tetragonal Li2PtSc (P4/mmm), under 10 GPa pressure by r²SCAN (remark: without LO-TO splitting) → highest Γ-point phonon frequency 484 1/cm
orthorhombic BaSi2, under uniaxial strain of +0.5% in the [001] direction by r²SCAN (remark: without LO-TO splitting) → highest Γ-point phonon frequency 506 1/cm; vs measured: BaSi2 (orthorhombic, Pnma): highest zone-centre phonon 486 cm⁻¹ (film, Raman microscopy)
triclinic InZn3AgTe5 (P1) by PBEsol (remark: without LO-TO splitting) → highest Γ-point phonon frequency 191 1/cm
orthorhombic AlIn4P4As (Imm2) by r²SCAN (remark: without LO-TO splitting) → highest Γ-point phonon frequency 407 1/cm
CsAgMgTe2 (I-4m2), on the lattice of CsAgCdTe2 by PBEsol (remark: without LO-TO splitting) → highest Γ-point phonon frequency 250 1/cm
orthorhombic Pb2BaO3 (Immm) by PBEsol (remark: without LO-TO splitting) → highest Γ-point phonon frequency 310 1/cm
cubic RhWTa2 (Fm-3m) by HSE06 (remark: without LO-TO splitting) → highest Γ-point phonon frequency 198 1/cm
CdN6 (C2) by PBEsol (remark: without LO-TO splitting) → highest Γ-point phonon frequency 2173 1/cm
tetragonal Rh2LaB2O (I4/mmm) by PET-MAD-S 1.6 (machine-learned potential) (remark: without LO-TO splitting) → highest Γ-point phonon frequency 670 1/cm
Mn2Fe2PdPt (P2/m), on the lattice of Mn2Fe2PdNi by r²SCAN (remark: without LO-TO splitting) → highest Γ-point phonon frequency 321 1/cm
B5AlP4As2 (P3m1) by PET-MAD-S 1.6 (machine-learned potential) (remark: without LO-TO splitting) → highest Γ-point phonon frequency 825 1/cm
monoclinic Ga3In3SSe5 (Cm) by r2SCAN+D3(BJ) (remark: without LO-TO splitting) → highest Γ-point phonon frequency 319 1/cm